DFT results

| formula | space group | system | experiment | functional | remark | calculated energy band gap [eV] |
|---|---|---|---|---|---|---|
| Hf2N2Se | P6_3/mmc, hexagonal | - | - | HISS | - | 1.90 |
| Al3In3SbAs5 | Cm, monoclinic | - | - | WC | doubtful: the gap is so narrow that the bands may be crossed or inverted | 0.07 |
| Nb2CrMn | Fm-3m, cubic | [001] axis strained uniaxially by +1% | - | r²SCAN | - | 0.00 |
| BaTeSe2 | P4mm, tetragonal | (001)-plane biaxial strain: -1% | - | PBEsol | - | 0.00 |
| Zr5W | C2/m | - | - | r²SCAN | - | 0.00 |
| Ir2PtNiAl2 | P4mm, tetragonal | - | - | r2SCAN+SOC | - | 0.00 |
| TaVNi6 | Cmmm, orthorhombic | [100] axis strained uniaxially by +1% | - | HISS | - | 0.00 |
| BaSn2S3 | P-3m1, trigonal | - | - | TM | - | 0.49 |
| antimony(V) oxide | Fdd2, orthorhombic | (001)-plane biaxial strain: -1% | Sb2O5 (phase not stated): band gap = 3.0 eV (anodic passive film on the metal) | MGGAC | - | 2.11 |
| copper(III) fluoride | C2/m, monoclinic | (001)-plane biaxial strain: -2.4% | - | revM06 | - | 5.86 |
| Au2CdPbS2Se2 | Fmm2, orthorhombic | - | - | r2SCAN+D3(BJ) | - | 0.00 |
| Ti2Bi | I4/mmm, tetragonal | - | - | HISS | - | 0.00 |
| CuNb2S5O | P1 | +4.5% uniaxial strain along [010], other dimensions held | - | HSE06 | - | 0.00 |
| IrRuO4 | Cmmm, orthorhombic | 1/1 SL | - | r²SCAN | - | 0.00 |
| CuTeF6 | Fm-3m, cubic | - | - | r2SCAN+D3(BJ) | - | 0.00 |
| Al5PAsSb3 | Imm2 | at 3 GPa | - | HSE06 | - | 1.48 |
| Ga2Al2S2Te3Se | P1, triclinic | - | - | PBEsol | - | 1.73 |
| CGe13 | I-4m2, tetragonal | - | - | PBEsol | - | 0.00 |
| In3Ga2AsBi4 | R3m, rhombohedral | - | - | HISS | - | 0.00 |
| K2SrTa2O7 | I4/mmm | - | optical gap = 3.8 eV (roughly, at an unstated temperature, by diffuse reflectance, on a powder) | HSE03 | - | 3.26 |
| barium zincate | Cmcm, orthorhombic | - | - | HSE06 | - | 3.88 |
| Ga2B2N3Sb | R3m, rhombohedral | - | - | HSE06 | - | 0.00 |
| Zn3Zr2TiN6 | C2/m, monoclinic | - | - | HSE06 | - | 1.98 |
| Pd2AgS3 | P-3m1 | - | - | TPSSh | - | 0.51 |